Calculated properties

AuNb4 [C2/m, no. 12] / mBEEF / volume per atom 17.3 Å³/atom
Ca2AuPd [P4/mmm] / OFR2 / volume per atom 22.0 Å³/atom
CaPtO3 [Cmcm] / PET-MAD-S 1.6 (machine-learned potential) / volume per atom 11.5 Å³/atom [experiment: volume = 11.40 Å³/atom (diffraction)]
Ge2Si [I4_1/amd, no. 141], -1% (110) biaxial strain / PBEsol / volume per atom 21.5 Å³/atom
zinc-blende beryllium oxide, -1.5% (001) biaxial strain / r²SCAN / volume per atom 6.7 Å³/atom [experiment: unstrained BeO (P63mc): volume = 6.90 Å³/atom (diffraction)]
Ag2BiIn [Pmmn, no. 59] / SevenNet-0 (machine-learned potential) (remark: doubtful: it relaxed to a cell whose proportions differ from the given one's by over 8%) / volume per atom 24.9 Å³/atom
TiTaSi4 [F222] / HSE06 / volume per atom 14.1 Å³/atom
Au2GaY3 [P4/mmm, no. 123] / r²SCAN / volume per atom 23.0 Å³/atom
magnesite (magnesium carbonate), uniaxially strained by -4.5% along [1-100] / PBEsol / volume per atom 9.1 Å³/atom [experiment: unstrained MgCO3 (R-3c): volume = 9.32 Å³/atom (diffraction)]
ordered Rb0.5Li0.5AgTe [P-3m1, no. 164] / optB88-vdW / volume per atom 28.2 Å³/atom
AsPSr3 [P3m1, no. 156] / r²SCAN (remark: doubtful: it relaxed to a cell whose proportions differ from the given one's by over 8%) / volume per atom 32.7 Å³/atom
Al3Ru2 [I4/mmm, no. 139] / HSEsol / volume per atom 13.2 Å³/atom
BaPtSi3 [I4mm, no. 107] / LAK / volume per atom 20.0 Å³/atom
AgAuZr2 [P4/mmm, no. 123] / PET-OMat-S (machine-learned potential) / volume per atom 19.8 Å³/atom
Au2FeRh [I-4m2, no. 119], at p = 4 GPa / r2SCAN+rVV10 / volume per atom 14.9 Å³/atom
Ag2GeS2Te2Zn [Fmm2, no. 42] / HSE06 / volume per atom 26.1 Å³/atom